compound  symmetry  system  functional  result  experiment
SnGe3Te4  C2/m  +1.6% uniaxial strain along [001]  DFT (PBEsol)  lattice constant a 14.00 Å; lattice constant b 4.210 Å; lattice constant c 7.468 Å; density 6.509 g/cm³; mean distance to the nearest neighbour 2.952 Å; shortest distance from Ge to its first shell of neighbours 2.924 Å  -
CeZr3  Pm-3m  -  DFT (PBE)  lattice constant a 4.605 Å; density 7.034 g/cm³; mean distance to the nearest neighbour 3.256 Å  -
Cr6Mn16Ge6Si  Fm-3m  -  DFT (PBE)  lattice constant a 11.59 Å  -
Cd7S5Se2  R3m  -1% uniaxial strain along [1-100]  DFT (PBEsol)  lattice constant a 4.148 Å; lattice constant c 71.82 Å; density 5.106 g/cm³; mean distance to the nearest neighbour 2.543 Å; shortest distance from S to its first shell of neighbours 2.519 Å; longest distance from S to its first shell of neighbours 2.539 Å  -
Hg4MgSeTe4  I-4  -  DFT (PBE)  lattice constant a 10.34 Å; lattice constant c 6.545 Å; density 6.718 g/cm³; mean distance to the nearest neighbour 2.776 Å; shortest distance from Mg to its first shell of neighbours 2.814 Å; longest distance from Mg to its first shell of neighbours 2.814 Å  -
Al4PAs2Sb  R3m  -  DFT (PBE)  lattice constant a 4.098 Å; lattice constant c 40.28 Å; density 3.491 g/cm³; mean distance to the nearest neighbour 2.474 Å  -
In3Ga2P3As2  Imm2  +0.75% biaxial strain in the (010) plane  DFT-LDA  lattice constant a 4.077 Å; lattice constant b 4.027 Å; lattice constant c 29.01 Å; density 5.068 g/cm³; mean distance to the nearest neighbour 2.458 Å; shortest distance from As to its first shell of neighbours 2.442 Å  -
Ge3N4  P63/m  at 20 GPa  DFT (PBEsol)  lattice constant a 7.795 Å; lattice constant c 3.005 Å; density 5.753 g/cm³; mean distance to the nearest neighbour 1.786 Å; mean distance from the Ge site to its 4 nearest neighbours 1.791 Å  Ge3N4 (hexagonal) at ambient pressure: density 5.25 g/cm³ (powder, 298 K); Ge3N4 (β, P63/m) at ambient pressure: a = 8.038, c = 3.074 Å
Zn6SeTe5  P3m1  +1% uniaxial strain along [1-100]  DFT (PBEsol)  lattice constant a 4.262 Å; lattice constant c 20.85 Å; density 5.654 g/cm³; mean distance to the nearest neighbour 2.582 Å; shortest distance from Te to its first shell of neighbours 2.614 Å; longest distance from Te to its first shell of neighbours 2.638 Å  -
Rb2MnCu3F10  P-1  -  PBE+U  lattice constant a 6.659 Å; lattice constant b 6.683 Å; lattice constant c 7.236 Å  -
HfZrSi2  Pmc2_1  -0.8% biaxial strain in the (010) plane  DFT (PBE)  lattice constant a 3.767 Å; lattice constant b 5.308 Å; lattice constant c 6.906 Å; density 7.838 g/cm³; mean distance to the nearest neighbour 2.586 Å; shortest distance from Hf to its first shell of neighbours 2.711 Å  -
GaInSb2  P3m1  +2% biaxial strain in the (0001) plane  DFT-LDA  lattice constant a 4.498 Å; lattice constant c 7.224 Å; density 5.616 g/cm³; mean distance to the nearest neighbour 2.694 Å; shortest distance from Sb to its first shell of neighbours 2.642 Å; longest distance from Sb to its first shell of neighbours 2.806 Å  -
MgNi3O4  R-3m  -  DFT (PBEsol)  lattice constant a 5.854 Å; lattice constant c 7.145 Å; density 6.212 g/cm³; mean distance to the nearest neighbour 2.067 Å; shortest distance from Mg to its first shell of neighbours 2.067 Å; longest distance from Mg to its first shell of neighbours 2.067 Å  -
half-Heusler LuNiSb  F-43m  -  DFT (PBE)  lattice constant a 6.279 Å; density 9.536 g/cm³; mean distance to the nearest neighbour 2.719 Å  a = 6.226 Å (295 K, powder X-ray diffraction)
Pd2AuAg  C2/m  at 10 GPa  DFT (PBE)  lattice constant a 9.280 Å; lattice constant b 2.796 Å; lattice constant c 4.862 Å; density 13.83 g/cm³; mean distance to the nearest neighbour 2.794 Å; shortest distance from Pd to its first shell of neighbours 2.793 Å  -
ZrPtS4  P2/m  -  PBE+D3(BJ)  lattice constant a 5.626 Å; lattice constant b 3.608 Å; lattice constant c 5.825 Å; density 5.829 g/cm³; mean distance to the nearest neighbour 2.449 Å; β of the conventional cell 92.93 °  -
Sc4AlN5  Immm  -  DFT (PBEsol)  lattice constant a 3.100 Å; lattice constant b 4.432 Å; lattice constant c 15.48 Å; density 4.324 g/cm³; mean distance to the nearest neighbour 2.168 Å; shortest distance from N to its first shell of neighbours 2.113 Å  -
GeBiSbTe4  R3m  +1.6% biaxial strain in the (0001) plane  rVV10  lattice constant a 4.472 Å; lattice constant c 40.18 Å; density 6.543 g/cm³; mean distance to the nearest neighbour 3.083 Å; shortest distance from Bi to its first shell of neighbours 3.123 Å; longest distance from Bi to its first shell of neighbours 3.392 Å  -
ScSi2TaO8  I-4m2  +1% uniaxial strain along [001]  DFT (PBE)  lattice constant a 6.535 Å; lattice constant c 6.031 Å; density 5.287 g/cm³; mean distance to the nearest neighbour 1.722 Å; shortest distance from Si to its first shell of neighbours 1.650 Å; longest distance from Si to its first shell of neighbours 1.650 Å  -
HfMoO5  Pm  -4.5% uniaxial strain along [100]  DFT (PBE)  lattice constant a 3.786 Å; lattice constant b 3.810 Å; lattice constant c 6.711 Å; density 6.140 g/cm³; mean distance to the nearest neighbour 1.894 Å; shortest distance from Mo to its first shell of neighbours 1.763 Å  -
CaZnFe4O8  R3m  -1.5% uniaxial strain along [1-100]  DFT (PBE)  lattice constant a 5.894 Å; lattice constant c 15.52 Å; density 4.815 g/cm³  -
Zr10Sn7  P-31m  -  DFT (PBEsol)  lattice constant a 8.576 Å; lattice constant c 5.864 Å; density 7.750 g/cm³; mean distance to the nearest neighbour 2.879 Å  -
cuprite (Cu2O)  -  -  r2SCAN meta-GGA  lattice constant a 4.257 Å; density 6.161 g/cm³; mean distance to the nearest neighbour 1.843 Å  a = 4.26 Å (cubic), density 6 g/cm³ (293 to 298 K)
Hf5ZrN6  P2/m  -  r2SCAN meta-GGA  lattice constant a 5.544 Å; lattice constant b 3.196 Å; lattice constant c 7.842 Å; density 12.76 g/cm³; mean distance to the nearest neighbour 2.244 Å; β of the conventional cell 90.02 °  -